DFT results

rock-salt rubidium iodide [Fm-3m, No. 225]; revPBE+D3; longitudinal elastic wave velocity 2.16 km s⁻¹; transverse sound velocity vt 1.17 km s⁻¹; θD 95.0 K; vs measured: longitudinal speed of sound 2.231 km/s (NaCl structure, polycrystal, derived from elastic constants and density, VRH average), transverse speed of sound 1.198 km/s (298 K), Debye temperature 115 K (measured at about half the Debye temperature)
Ba2YCu3O7 [Pmmm]; revPBE; longitudinal elastic wave velocity 5.12 km s⁻¹; transverse sound velocity vt 2.84 km s⁻¹; θD 383 K; vs measured: longitudinal speed of sound 4.2 km/s (ceramic, 300 K), transverse speed of sound 2.6 km/s (ceramic, 300 K), Debye temperature 430 K (approximate value)
hcp zirconium; RPBE; longitudinal elastic wave velocity 4.67 km s⁻¹; transverse sound velocity vt 2.40 km s⁻¹; θD 276 K; vs measured: longitudinal speed of sound 4.65 km/s (polycrystal, 293 K), transverse speed of sound 2.3 km/s, Debye temperature 291 K (compiled low-temperature limit)
YCo3B2 [P6/mmm]; PBEsol; longitudinal elastic wave velocity 7.33 km s⁻¹; transverse sound velocity vt 4.22 km s⁻¹; θD 635 K; vs measured: Debye temperature 573 K (calorimetric, specific heat)
Yb2Ni12P7 [P-6]; revPBE+D3; longitudinal elastic wave velocity 5.90 km s⁻¹; transverse sound velocity vt 3.05 km s⁻¹; θD 448 K
rock-salt RbCl [Fm-3m]; revPBE; longitudinal elastic wave velocity 2.83 km s⁻¹; transverse sound velocity vt 1.63 km s⁻¹; θD 155 K; vs measured: longitudinal speed of sound 3.07 km/s (rock salt, 298 K, Hill average from single-crystal stiffnesses, ultrasonic pulse), transverse speed of sound 1.662 km/s (rock salt, 300 K, Hill average from single-crystal stiffnesses, ultrasonic pulse), Debye temperature 169 K (NaCl structure, 298 K, from elastic constants, from room-temperature elastic constants)
marcasite-type ruthenium diantimonide [Pnnm, No. 58]; MS2; longitudinal elastic wave velocity 5.25 km s⁻¹; transverse sound velocity vt 3.13 km s⁻¹; θD 368 K; vs measured: Debye temperature 359 K (single crystal, calorimetric, specific heat)
Ti2AlN [P63/mmc, No. 194]; LAK; longitudinal elastic wave velocity 8.98 km s⁻¹; transverse sound velocity vt 5.57 km s⁻¹; θD 772 K; vs measured: longitudinal speed of sound 8553 m/s (211 MAX phase), transverse speed of sound 5100 m/s (211 MAX phase), Debye temperature 740 K (211 MAX phase, from elastic constants)
rock-salt silver monochloride; revPBE+D3; longitudinal elastic wave velocity 3.19 km s⁻¹; transverse sound velocity vt 1.14 km s⁻¹; θD 131 K; vs measured: longitudinal speed of sound 3.132 km/s (rock salt, 293 K, Hill average of single-crystal constants, ultrasonic pulse), transverse speed of sound 1.206 km/s (rock salt, 300 K, Hill average of single-crystal constants, ultrasonic pulse), Debye temperature 180 K (calorimetric, Debye fit near T = 0.3 theta)
K (elemental potassium) [Im-3m, No. 229]; r2SCAN+D3; longitudinal elastic wave velocity 2.49 km s⁻¹; transverse sound velocity vt 1.24 km s⁻¹; θD 93.1 K; vs measured: longitudinal speed of sound 2.6 km/s, transverse speed of sound 1.12 km/s (cubic, 0 K), Debye temperature 91 K (bcc)
NiTa2O6 [P42/mnm]; BLYP; longitudinal elastic wave velocity 5.91 km s⁻¹; transverse sound velocity vt 3.22 km s⁻¹; θD 460 K
scheelite lithium yttrium tetrafluoride; RPBE; longitudinal elastic wave velocity 5.47 km s⁻¹; transverse sound velocity vt 2.89 km s⁻¹; θD 408 K